Simulation summary

Ca$_{3}$Cd$_{2}$P$_{4}$ (space group C2/m) was studied in PET-OMat-S (machine-learned potential) (remark: without LO-TO splitting), where its highest phonon wavenumber at q = 0 (without LO–TO splitting) equals 449 cm^-1.
Within r2SCAN meta-GGA, Ba$_{2}$MgV$_{2}$O$_{8}$ (space group R$\bar{3}$m) (remark: doubtful) is found to have a hole eff. mass (directional harmonic avg.) of 1.834 m_e.
Cu$_{2}$ZnI$_{4}$ (space group I$\bar{4}$2m) (+2% [100] uniaxial strain, lateral dimensions fixed) was studied in evGW@r2SCAN, where its computed electronic band gap equals 3.47 eV. Experimentally, Cu2ZnI4 (I-42m) has a band gap of 3.1 eV (film, optical absorption).
Within revTPSS, SnTaNbS$_{5}$O (space group Cm) (remark: doubtful: it includes the strain energy of another functional's geometry) is found to have a formation energy from the elements of -0.90 eV per atom.
S (space group P3$_{2}$21) (+1.5% axial strain in the [0001] direction) was studied in rVV10 (remark: doubtful: it relaxed to a cell whose proportions differ from the given one's by over 8%; without LO-TO splitting), where its highest phonon wavenumber at q = 0 (without LO–TO splitting) equals 468 cm^-1. As measured, unstrained S (orthorhombic (rhombic), Fddd) has a highest zone-centre phonon of 473 cm⁻¹ (polycrystal, 300 K, Raman-active Ag internal mode, Raman scattering).
Within r2SCAN meta-GGA, CuAl2-type FeGe$_{2}$ (at 3 gigapascals) is found to have a computed electronic band gap of 0.00 eV. Experimentally, FeGe2 (I4/mcm) at ambient pressure has a band gap of 0 eV (metallic, no gap).
Within MACE-MPA-0 (machine-learned potential), hexagonal Ni$_{3}$Sn (-1.2% axial strain in the [1$\bar{1}$00] direction) is found to have a volume per atom of 12.9 A^3/atom. When unstrained Ni3Sn (P63/mmc) is measured, the volume is 12.89 Å³/atom (diffraction).
Within MACE-MPA-0 (machine-learned potential), AgCuIn$_{2}$Se$_{3}$S (space group P1) is found to have a bulk modulus K of 48 GPa.
Within HISS, Cu3Au-type TaIr$_{3}$ is found to have a volume per atom of 14.5 A^3/atom. As measured, it has a volume of 14.67 Å³/atom (diffraction).
Within GGA-PBEsol, Ba$_{2}$HgAuAs$_{2}$ (space group P$\bar{6}$m2) is found to have a lowest q = 0 optical phonon frequency ν$_{opt}$ (minus sign if imaginary) of -43.49 cm^-1.
Within r2SCAN meta-GGA, TaNi$_{2}$Al (space group Fm$\bar{3}$m) (+1% isotropic strain within the (001) plane) is found to have a density of 10.28 g cm⁻³, a ⟨d$_{NN}$⟩ of 2.575 Å, a shortest Al–neighbor distance in the first coordination shell of 2.575 Å, a longest Al bond length in the first coordination shell of 2.575 Å and an ε$_{zz}$ (z normal to the (001) plane) of -1.411 %.
MgCd$_{3}$SeTe$_{3}$ (space group Amm2) was studied in DFT-LDA, where its θ$_{D}$ from elastic constants equals 173.7 K.
Within r2SCAN meta-GGA, CoRu3Ni4 (space group P4/mmm) (remark: doubtful: the cell isn't fully relaxed) is found to have a lowest q = 0 optical phonon frequency ν$_{opt}$ (minus sign if imaginary) of 81.88 cm^-1.
beta-MoB (space group Cmcm) (+1% biaxial strain in the (010) plane) was studied in PET-OMat-S (machine-learned potential), where its volume per atom equals 10.5 A^3/atom. In the lab, unstrained MoB (I41/amd) shows a volume of 10.23 Å³/atom (diffraction).
Within HSE06 hybrid DFT, CuAgIn$_{2}$Se$_{2}$Te$_{2}$ (space group P1) is found to have a volume per atom of 29.3 A^3/atom.
Ti$_{2}$HfSn (space group Cmcm) was studied in AM05 (remark: doubtful: it includes the strain energy of another functional's geometry), where its formation energy from the elements equals -0.35 eV per atom.
Cu2InGa (space group P4/mmm) was studied in vdW-DF-cx, where its mean density of states in a window of roughly ±0.2 eV centred on E$_{F}$ equals 0.330 states/eV per atom.
PtCd$_{5}$ (space group Cmmm) was studied in r2SCAN meta-GGA, where its θ$_{D}$ from elastic constants equals 176.1 K.
Al$_{5}$As$_{4}$Sb (space group I$\bar{4}$) was studied in PET-MAD-S 1.6 (machine-learned potential) (remark: without LO-TO splitting), where its highest phonon wavenumber at q = 0 (without LO–TO splitting) equals 345 cm^-1.
Within PBEsol+DMFT, LiRuCl6 (space group P-1) is found to have a computed electronic band gap of 0.47 eV.
ZrRuAl$_{2}$ (space group Cmcm) was studied in GGA-PBEsol, where its lowest q = 0 optical phonon frequency ν$_{opt}$ (minus sign if imaginary) equals 42.90 cm^-1.
Within GGA-PBEsol, WNi$_{3}$In$_{2}$ (space group P4/mmm) is found to have a lowest q = 0 optical phonon frequency ν$_{opt}$ (minus sign if imaginary) of 79.92 cm^-1.
Within r2SCAN meta-GGA, RbYO2 (space group P63/mmc) is found to have a lowest q = 0 optical phonon frequency ν$_{opt}$ (minus sign if imaginary) of 51.53 cm^-1, a directionally averaged lattice thermal conductivity κ$_{L}$ at 300 K of 8.677 W m-1 K-1, a lattice thermal conductivity κ$_{⊥}$ (normal to c) at 300 K of 10.16 W m-1 K-1, a c-axis lattice thermal conductivity at 300 K of 5.714 W m-1 K-1 and a mean phonon thermal conductivity κ$_{ph}$ at 300 K, excluding phonon-isotope scattering of 8.768 W m-1 K-1.
Within PET-OMAD-S (machine-learned potential), Ga2AlPSb2 (space group Imm2) (remark: without LO-TO splitting) is found to have a highest phonon wavenumber at q = 0 (without LO–TO splitting) of 377 cm^-1.
Within r2SCAN meta-GGA, SrYRu$_{2}$Ge$_{2}$ (space group P4mm) (fixed SrCaRu$_{2}$Ge$_{2}$ cell) is found to have a mean density of states in a window of roughly ±0.2 eV centred on E$_{F}$ of 0.622 states/eV per atom, an isotropically averaged Drude plasma energy of 2.352 eV, an unscreened plasma energy in the basal plane of 2.451 eV, an unscreened plasma frequency along c of 2.138 eV, a (ρλ)_avg over directions of 24.60 10⁻¹⁶ Ω m² and a basal-plane ρλ of 22.70 10⁻¹⁶ Ω m².
Within HSE06 hybrid DFT, Zn2SiO4-III (space group Pnma) is found to have a computed electronic band gap of 4.66 eV. Measurements on Zn2SiO4 (willemite, R-3) find a band gap of 5.4 eV.
Ru$_{2}$Pt$_{3}$ (space group R$\bar{3}$m) (+0.8% isotropic strain within the (0001) plane) was studied in PET-OMat-S (machine-learned potential), where its elastic strain energy equals 2.920 meV atom⁻¹ and its mean in-plane stress (negative in compression) equals 3.862 GPa.
Within OFR2, TiCr5 (space group C2/m) (on the lattice of TiV5) is found to have a mean density of states in a window of roughly ±0.2 eV centred on E$_{F}$ of 0.815 states/eV per atom.
Within HSE06 hybrid DFT, CaCuO$_{2}$ (space group P4/mmm) (+1% isotropic strain within the (100) plane) is found to have a lowest q = 0 optical phonon frequency ν$_{opt}$ (minus sign if imaginary) of 147.6 cm^-1.
Within r2SCAN meta-GGA, Bi$_{6}$WO$_{12}$ (space group R$\bar{3}$) (remark: without LO-TO splitting) is found to have a highest phonon wavenumber at q = 0 (without LO–TO splitting) of 814 cm^-1.
SrAl$_{2}$Se$_{4}$ (space group Cccm) was studied in HSE06 hybrid DFT, where its computed electronic band gap equals 4.05 eV.
InGaTe$_{2}$ (space group P4/mmm) (at 6 gigapascals) was studied in r2SCAN meta-GGA, where its mean density of states in a window of roughly ±0.2 eV centred on E$_{F}$ equals 0.404 states/eV per atom, its isotropically averaged Drude plasma energy equals 6.375 eV, its unscreened plasma energy in the basal plane equals 6.331 eV, its unscreened plasma frequency along c equals 6.462 eV, its (ρλ)_avg over directions equals 12.79 10⁻¹⁶ Ω m² and its basal-plane ρλ equals 12.96 10⁻¹⁶ Ω m².